{"formula": "InGaTe3", "sg": "Cm, No. 8", "xc": "HSE06@PBE", "calculated energy gap [eV]": 0.51}
{"formula": "TaNbC2", "sg": "P-6m2", "case": "-0.8% biaxial strain in the (0001) plane", "xc": "DFT (LDA)", "calculated energy gap [eV]": 0.00}
{"formula": "Sc2GaAlS6", "sg": "R3, No. 146", "case": "-1% strain applied along the [0001] axis", "xc": "B3LYP", "calculated energy gap [eV]": 2.82}
{"formula": "BaAl2HfO6", "sg": "R32, No. 155", "xc": "HSE06@PBE", "calculated energy gap [eV]": 5.05}
{"formula": "4H-SiC", "case": "relaxed from P63mc polymorph 1", "xc": "DFT-r2SCAN", "calculated energy gap [eV]": 2.58, "lab value": "band gap 3.26 eV (4H polytype)"}
{"formula": "SnGe3SSe3", "sg": "Pmm2, No. 25", "case": "+0.75% strain applied along the [001] axis", "xc": "DFT-PBEsol", "calculated energy gap [eV]": 0.00}
{"formula": "Sn4Ge4Se7Te", "sg": "Pm, No. 6", "case": "+3% strain applied along the [100] axis", "xc": "DFT-r2SCAN", "calculated energy gap [eV]": 1.03}
{"formula": "Al2SeS", "case": "ultrathin sheet", "xc": "HSE06@PBE", "calculated energy gap [eV]": 2.82}
{"formula": "TaTi2W4Al", "sg": "P4/mmm, No. 123", "xc": "SCAN", "calculated energy gap [eV]": 0.00}
{"formula": "AlYO3", "sg": "P3m1, No. 156", "case": "under an applied pressure of 6 GPa", "xc": "HSE06@PBE", "calculated energy gap [eV]": 5.00}
{"formula": "zinc-blende SnGe", "xc": "AM05+SOC", "calculated energy gap [eV]": 0.00}
{"formula": "In3GaTe4", "sg": "P3m1, No. 156", "xc": "PBE+D3", "remark": "doubtful: the gap is so narrow that the bands may be crossed or inverted", "calculated energy gap [eV]": 0.09}